[AM05] bct tin [No. 139], -3.6% uniaxial strain along [100]: average volume per atom = 26.0 Å³/atom [lab value: unstrained Sn (I4/mmm): volume = 29.51 Å³/atom (diffraction)]
[PBE+D3] Ga4TeSe2S [No. 156]: harmonic average of the effective mass of holes over crystal directions = 0.261 m_e
[DFT-PBEsol] Ag4OI2 [No. 139], on the lattice of Na4OI2: lowest zone-center optical phonon frequency (negative if imaginary) = -38.15 cm⁻¹
[DFT-PBEsol] Ge4Si3C3 [No. 160], at 1.5 GPa: cell length a = 3.499 Å, unit cell dimension c = 44.02 Å, crystal density = 4.385 g cm⁻³, mean NN distance = 2.061 Å, shortest Ge–neighbor distance in the first coordination shell = 1.940 Å, longest Ge–X distance (X = first-shell neighbor) = 2.371 Å
[PBE+D3(BJ)] GaTaAs2Br2 [No. 6], at 1 GPa: longest Ta–X distance (X = first-shell neighbor) = 2.934 Å, volume change = -2.792 %
[DFT-PBEsol] YScInN3 [No. 44], +5.4% shear strain between [001] and [100]: static k value = 52.2
[SevenNet-0 (machine-learned potential)] Pb2HfTiO6 [No. 99]: lowest zone-center optical phonon frequency (negative if imaginary) = 35.86 cm⁻¹
[DFT-PBE] Sc3BN4 [No. 36]: calculated direct band gap = 1.321 eV
[DFT-HSE06] titanium disulfide, atomically thin sheet, on the lattice of TiSe2: calculated energy gap = 1.26 eV
[DFT-HSE06] AgCrP2Se6, sheet, +1.2% uniaxial strain in its plane, at right angles to a shortest lattice vector: net spin moment = 0.30 μB per atom
[SevenNet-l3i5 (machine-learned potential)] Na3CoO3 [No. 217], -0.75% uniaxial strain along [001]: E_strain = 0.138 meV/atom, tension-positive uniaxial stress = -0.374 GPa
[DFT-PBE] ScNbN2O [Cmmm], -1% uniaxial strain along [010]: average volume per atom = 16.5 Å³/atom
[SCAN] Sc2AgTiN4 [No. 187]: average DOS within approximately ±0.2 eV of the Fermi level = 0.166 states/eV per atom
[DFT-PBEsol] Mg2HgIn2Sn [No. 6]: formation energy = -0.12 eV atom⁻¹
[DFT-r2SCAN] AlInN2 [Cm], +0.75% biaxial strain in the (001) plane: cell length a = 12.21 Å, b = 3.328 Å, unit cell dimension c = 5.767 Å, crystal density = 5.455 g cm⁻³, mean NN distance = 1.963 Å, shortest In–neighbor distance in the first coordination shell = 2.106 Å
[DFT-PBE] GeSi7C7Sn [No. 156], +0.5% uniaxial strain along [0001]: average DOS within approximately ±0.4 eV of the Fermi level = 0.140 states/eV per atom
[DFT-PBEsol] rock-salt zirconium monosulfide: average volume per atom = 17.2 Å³/atom [lab value: ZrS (P4/nmm): volume = 19.88 Å³/atom (diffraction)]
[MACE-MPA-0 (machine-learned potential)] MnFePd3Ni3 [No. 38]: formation energy = -0.10 eV atom⁻¹
[DFT-PBEsol] rock-salt zirconium nitride: cell length a = 4.544 Å, crystal density = 7.450 g cm⁻³, mean NN distance = 2.272 Å, minimum pair distance r_min around Zr sites = 2.272 Å [lab value: a = 4.577 Å (fcc), density = 7.09 g/cm³ (cubic, 298 K)]
[revPBE] InGaAsSb [No. 160]: average volume per atom = 30.4 Å³/atom
[DFT-PBE] PdNi3Ge2Si2 [No. 6]: average DOS within approximately ±0.2 eV of the Fermi level = 0.296 states/eV per atom
[DFT-PBEsol] Sc2Al3B3N8 [No. 6]: harmonic average of the effective mass of holes over crystal directions = 1.352 m_e
[DFT-PBEsol] Ga2AlN3 [No. 119]: average volume per atom = 11.1 Å³/atom
[DFT-PBE] Zn3InGaO6 [R3m], +3% uniaxial strain along [0001], other dimensions held: calculated energy gap = 0.80 eV [lab value: Zn3InGaO6 (amorphous): optical gap = 2.95 eV (298 K, nominal target composition, film Zn content differs, Tauc plot)]